DFT results

Calculations on a (001)-oriented surface of PdMg₂F₈ [C2/m] (top layer 2 F, then MgF₂, from the bulk band edges) with HSE06 yield a VBM depth below vacuum of 10.59 eV. Calculations on a (001)-oriented surface of C₉H₁₀AgNO₃ [P2₁] (top layer H, then H and C, from the bulk band edges) with r2SCAN+rVV10 yield a VBM depth below vacuum of 5.30 eV. With HSE06, we obtain for a (100)-oriented surface of NbNaO₂F₂ [P2₁/c] (top layer F, then Na, from the bulk band edges) a VBM depth below vacuum of 8.23 eV. Calculations on the (010) surface of FeAlF5 [Immm] (ending in F over FeAlF3, from the bulk band edges) with r2SCAN+U yield a VBM depth below vacuum of 6.70 eV. With HSE06, we obtain for the (11-20) surface of Sr6CaZr(BO3)6 [R-3] (ending in O over half a plane of Sr and Sr, from the bulk band edges) a VBM depth below vacuum of 5.25 eV. Calculations on the (103) surface of Cu2CdSiS4 [I-42m] (ending in S over Si, from the bulk band edges) with HSE06 yield a VBM depth below vacuum of 6.09 eV. Calculations on the (011) surface of CuAu2F8 [P21/c] (ending in F over F, Au and F, from the bulk band edges) with r2SCAN yield a VBM depth below vacuum of 8.36 eV. Calculations on a (001)-oriented surface of Sr₂BN₂F [Pnma] (top layer Sr, then N, from the bulk band edges) with HSE06 yield a VBM depth below vacuum of 4.91 eV. With HSE06, we obtain for the (210) surface of ullmannite-type IrSbSe [P213] (ending in Sb over Ir, from the bulk band edges) a VBM depth below vacuum of 5.67 eV. With r2SCAN, we obtain for a (100)-oriented surface of CaGeO₃ perovskite [Pnma] (top layer 2 O, then Ca, from the bulk band edges) a VBM depth below vacuum of 7.17 eV. With HSE06, we obtain for the (112) surface of Ba3Sc2O5S [P4/mmm] (ending in Sc over Ba, from the bulk band edges) a VBM depth below vacuum of 3.26 eV. Calculations on a (010)-oriented surface of MgNaF₃ [Pnma] (top layer F, then Mg, from the bulk band edges) with r2SCAN yield a VBM depth below vacuum of 8.61 eV. With HSE06, we obtain for a (110)-oriented surface of CdGeN₂ [Pna2₁] (top layer CdN, then Cd, from the bulk band edges) a VBM depth below vacuum of 5.83 eV. With HSE06, we obtain for a (110)-oriented surface of RuBiO₄ [C2/c] (top layer O, then Bi, from the bulk band edges) a VBM depth below vacuum of 6.35 eV. Calculations on a (112̄0)-oriented surface of γ-In₂Se₃ (top layer Se, then Se and In₆Se₆, from the bulk band edges) with HSE06 yield a VBM depth below vacuum of 6.41 eV. With HSE06, we obtain for a (110)-oriented surface of InTeS [P2₁/c] (top layer Te, then 2 S, from the bulk band edges) a VBM depth below vacuum of 5.26 eV. Calculations on a (101)-oriented surface of chalcopyrite SnZnP₂ (top layer a half-occupied layer of P, then Zn, from the bulk band edges) with HSE06 yield a VBM depth below vacuum of 5.16 eV. Experiment gives SnZnP2 (I-42d) an ionisation energy of 5.2 eV. With r2SCAN+rVV10, we obtain for a (0001)-oriented surface of Ga₂Mg₂S₅ [P3̄m1] (top layer S, then Ga, from the bulk band edges) a VBM depth below vacuum of 5.77 eV. With HSE06, we obtain for the (110) surface of CuGaSiSe4 [I-4] (ending in CuGaSe2 over SiSe2, from the bulk band edges) a VBM depth below vacuum of 6.70 eV. With r2SCAN, we obtain for the (110) surface of Mg2ZnN2 [I4/mmm] (ending in Mg2ZnN2 over Mg2ZnN2, from the bulk band edges) a VBM depth below vacuum of 4.36 eV. With r2SCAN+rVV10, we obtain for the (101) surface of Mg3Te2Se [Cc] (ending in Mg over MgTe2Se, from the bulk band edges) a VBM depth below vacuum of 6.15 eV. Calculations on a (011)-oriented surface of Cu₂SO₄ [Fddd] (top layer Cu, then O, from the bulk band edges) with r2SCAN+rVV10 yield a VBM depth below vacuum of 5.20 eV. Calculations on a (011)-oriented surface of AgLaSrSeS₂ [Cmcm] (top layer Ag, then S, from the bulk band edges) with HSE06 yield a VBM depth below vacuum of 6.39 eV. With r2SCAN+rVV10, we obtain for the (10-1) surface of BaAg2GeSeS3 [P1] (ending in half a plane of Ba over S, from the bulk band edges) a VBM depth below vacuum of 3.05 eV.